When Y$_{2}$ZnAl [Amm2] is calculated with GGA-PBEsol (remark: without LO-TO splitting), the top zone-centre optical mode is 282 cm^-1.
We ran GGA-PBEsol on silica [I$\bar{4}$2d] (uniaxial strain ε = +3% along [110]) (remark: without LO-TO splitting) and found that its top zone-centre optical mode is 1114 cm^-1. In experiments on unstrained SiO2 (rutile (stishovite), P42/mnm), the highest zone-centre phonon is 967 cm⁻¹ (Raman scattering).
We ran GGA-PBEsol on In$_{2}$Ga$_{4}$AlP$_{7}$ [Imm2] (remark: without LO-TO splitting) and found that its top zone-centre optical mode is 442 cm^-1.
We ran SevenNet-0 (machine-learned potential) on HfZr2Ni [P4/mmm] (on the lattice of HfZr2Pd) (remark: without LO-TO splitting) and found that its top zone-centre optical mode is 141 cm^-1.